At the HSE06+D3 level, NiO2 [P63mc] shows a cell parameter a of 2.760 Å, a c of 9.125 Å, a crystal density of 5.001 g cm⁻³, a mean NN distance of 1.846 Å and a mean interlayer spacing ⟨d⟩ of 4.563 Å.
At the r2SCAN meta-GGA level, Bi substituting for Hf in Hf2Ge [I4/mcm] (1 in 16) shows a cell parameter a of 6.626 Å, a c of 5.299 Å, a ⟨dNN⟩ (dopant site, 15-fold coordination) of 3.270 Å and a volume change per atom of 1.490 %.
According to r2SCAN+D3(BJ), orthorhombic SiSe2 [Ibam] has a cell parameter a of 5.940 Å, a lattice constant b of 9.697 Å and a c of 5.840 Å. Measurements on SiSe2 (Ibam) find a = 6.003 Å (quoted from Pearson's Handbook, on the paper's own axes).
At the r2SCAN meta-GGA level, a Cd atom occupying a Pd lattice site in PtPd6Ag [Fm-3m, cubic] (1/24 substitution) shows a cell parameter a of 7.882 Å, a ⟨dNN⟩ (dopant site, 12-fold coordination) of 2.800 Å and a volume change per atom of 0.748 %.
At the r2SCAN meta-GGA level, a Mn atom occupying a Nb lattice site in double perovskite Sr2AlNbO6 (1/4 substitution) shows a cell parameter a of 7.747 Å, a ⟨dNN⟩ (dopant site, 6-fold coordination) of 1.919 Å and a volume change per atom of -1.625 %.
According to r2SCAN meta-GGA, a B atom occupying a Zn lattice site (site 3 of 5) in CdZn5S3Se3 [Cm, monoclinic] (1/15 substitution) has a cell parameter a of 14.60 Å, a lattice constant b of 3.916 Å, a c of 9.433 Å, a ⟨dNN⟩ (dopant site, 4-fold coordination) of 2.101 Å and a volume change per atom of -1.768 %.
According to r2SCAN meta-GGA, a Ca atom occupying a Hf lattice site (4-fold site) in Hf3Ge2 [P4/mbm, tetragonal] (1/18 substitution) has a cell parameter a of 7.152 Å, a c of 3.719 Å, a ⟨dNN⟩ (dopant site, 4-fold coordination) of 2.835 Å and a volume change per atom of 1.428 %.
At the r2SCAN meta-GGA level, a Ga atom occupying a Pt lattice site (11-fold site) in Pt2Ge [P31m, trigonal] (1/18 substitution) shows a cell parameter a of 6.825 Å, a c of 3.463 Å, a ⟨dNN⟩ (dopant site, 11-fold coordination) of 2.785 Å and a volume change per atom of 0.638 %.
At the HSE06 hybrid DFT level, a Cr atom occupying an Al lattice site in YAlO3 [Pnma, orthorhombic] (1/8 substitution) shows a cell parameter a of 5.354 Å, a lattice constant b of 7.382 Å, a c of 5.176 Å, a ⟨dNN⟩ (dopant site, 6-fold coordination) of 1.965 Å and a volume change per atom of 0.993 %.
At the r2SCAN meta-GGA level, a C atom occupying a P lattice site in Li5PS [P4/mmm, tetragonal] (1/8 substitution) shows a cell parameter a of 4.032 Å, a c of 5.978 Å, a ⟨dNN⟩ (dopant site, 12-fold coordination) of 2.577 Å and a volume change per atom of -1.739 %.
At the r2SCAN meta-GGA level, an As atom occupying a P lattice site (site 1 of 2) in ZnP2 [Pna21, orthorhombic] (1/16 substitution) shows a cell parameter a of 9.245 Å, a lattice constant b of 5.130 Å, a c of 5.029 Å, a ⟨dNN⟩ (dopant site, 4-fold coordination) of 2.375 Å and a volume change per atom of 1.054 %.
According to r2SCAN+rVV10, a vanadium atom occupying a Se lattice site in beta-InSe (1/16 substitution) has a cell parameter a of 4.002 Å, a c of 16.46 Å, a ⟨dNN⟩ (dopant site, 3-fold coordination) of 2.757 Å and a volume change per atom of -3.931 %.